Calculated properties

NbNiIr (Pnma), (101) surface, no spin by r²SCAN → surface energy γ 2.52 J m-2
K2NaAgAl4S8 (P212121, orthorhombic) by r2SCAN+rVV10 → calculated electronic band gap 3.05 eV
Na6NiSi2 (P-3m1, trigonal) by r²SCAN → net transport spin polarization along the majority-spin direction 0.00 %, min. plasma freq. over all directions 3.22 eV, maximum plasma frequency over all directions 4.77 eV, resistivity–mean free path product 20.4 10⁻¹⁶ Ω m², ρλ figure of merit along the optimum axis 17.0 10⁻¹⁶ Ω m², ρ0λ along the worst transport axis 33.9 10⁻¹⁶ Ω m²
Pb4Sn2TaAsO13 (C2), (110) surface by r²SCAN (remark: may be polar) → surface energy γ 0.97 J m-2
TaFe2Ru9Ga2Al4 (C2/m), double counting: fixed, bands: pbesol, kelvin: 600 by PBEsol+DMFT at 600 K with a fixed double counting → change in resistivity ρ on lowering the assumed scattering rate from Γ to Γ/10 46 %
ordered IrGe0.5Si0.5P (Pm, monoclinic) by HSE06 → calculated electronic band gap 0.43 eV
CsSr2As (R-3m, rhombohedral) by optB86b-vdW → D_calc 2.93 g/cm^3, density of states at the Fermi energy 1.05 per eV per atom
CsNa2Sn3Sb3 (P3m1), temperature: 600, bands: hse06, carriers: electrons, doping: 19 by AMSET without the carriers' screening of phonons (r2SCAN's bands fitted to HSE06's, with spin-orbit coupling) → μn at 600 K from AMSET 102 cm²/(V s), electron drift mobility along the second-best axis at T = 600 K from AMSET 121 cm²/(V s), fraction of electron scattering due to polar phonons in the pure crystal at 600 K 91 %, polar optical phonon scattering rate of electrons in the pure crystal at 600 K 53.0 per ps, μe (n = 10¹⁹ cm⁻³, 600 K, AMSET) 86 cm²/(V s), electron conductivity σn at 600 K (10¹⁹ electrons/cm³, AMSET) 153 S/cm
BaCr2O4 (Pmmn, orthorhombic) by r2SCAN+U → volume 13.5 Å^3/atom; vs experimental value: volume 13.37 Å³/atom (diffraction)
ordered KGa0.5Al0.5Se2 (C2/c, monoclinic) by r²SCAN → shear modulus of elasticity 14 GPa, Young modulus 36 GPa
spinel magnesium indium sulfide, (211) surface plane by r²SCAN → surface energy γ 0.61 J m-2
ordered Mg0.5Zn0.5S (R3m, rhombohedral) by r²SCAN → net magnetization 0.00 μ_B/atom
K2ZnV2O7 (P42/mnm, tetragonal) by r2SCAN+U → formation enthalpy -2.33 eV/atom
CuPd3O4 (Pmna, orthorhombic), temperature: 300 by Boltzmann equation in the hybrid HSE06 (remark: without scattering by spins) → HSE06 lattice thermal conductivity κ_lat at room temperature, averaged over x, y and z 73.9 W m-1 K-1, HSE06-BTE phonon thermal conductivity at room temperature, minimised over all directions 67.00 W m-1 K-1, ratio of maximum to minimum directional lattice thermal conductivity at room temperature from the Boltzmann transport equation with HSE06 1.16
La2OTe4 (Amm2, orthorhombic) by r2SCAN, from the optical spectrum → plasma frequency ωp of the free electrons 5.88 eV
Mg4VO5 (I4/m, tetragonal), temperature: 300, grain: 20 by Boltzmann equation in r2SCAN+U (remark: without scattering by spins) → average lattice thermal conductivity at room temperature from the Boltzmann transport equation with r2SCAN+U 33.31 W m-1 K-1, lattice thermal conductivity along the least conductive direction at room temperature (BTE, r2SCAN+U) 32.95 W m-1 K-1, lattice thermal conductivity anisotropy κ_max/κ_min at room temperature (r2SCAN+U, BTE) 1.03, orientationally averaged lattice contribution to the thermal conductivity for a crystallite size of 20 nm at room temperature (DFT+U, r2SCAN functional) 10.5 W m-1 K-1
CdAu2SnS4 (P2/c, monoclinic) by r2SCAN, harmonic → r2SCAN wavenumber of the lowest Γ-point optical phonon (negative when imaginary) 27 1/cm, highest Γ-point phonon frequency without LO-TO splitting (r2SCAN) 410 1/cm, r2SCAN frequency of the softest cell-doubling mode (imaginary shown as negative) 16 1/cm, r2SCAN imaginary soft-mode frequency (most negative value, 0 if none) 0 1/cm, maximum phonon frequency (r2SCAN) 410 1/cm, average phonon frequency (r2SCAN) 181 1/cm
Ca2LaInTe4 (I4/mmm, tetragonal) by HSE06 → calculated Eg (direct) 1.17 eV
Mg5V6O10F2 (P4/mmm, tetragonal) by r2SCAN+U → calculated electronic band gap 1.32 eV
MgTe9 (C2) by r2SCAN+rVV10 → D_calc 5.87 g/cm^3, formation energy with respect to competing phases 48 meV per atom, cohesion energy 2.60 eV/atom
Pd3Au2Cd (C2/m, monoclinic) by r²SCAN → bulk modulus B0 153 GPa
lithium metavanadate (R-3, rhombohedral), (10-14) surface plane by r2SCAN+rVV10 → surface energy γ 0.64 J m-2
ZrNb2C3 (P4/nmm, tetragonal), (110) surface plane by r²SCAN → surface energy γ 1.49 J m-2
ordered Mg0.5Hg0.5SiAs2 (I-4, tetragonal), (110) surface plane by r²SCAN → surface energy γ 0.63 J m-2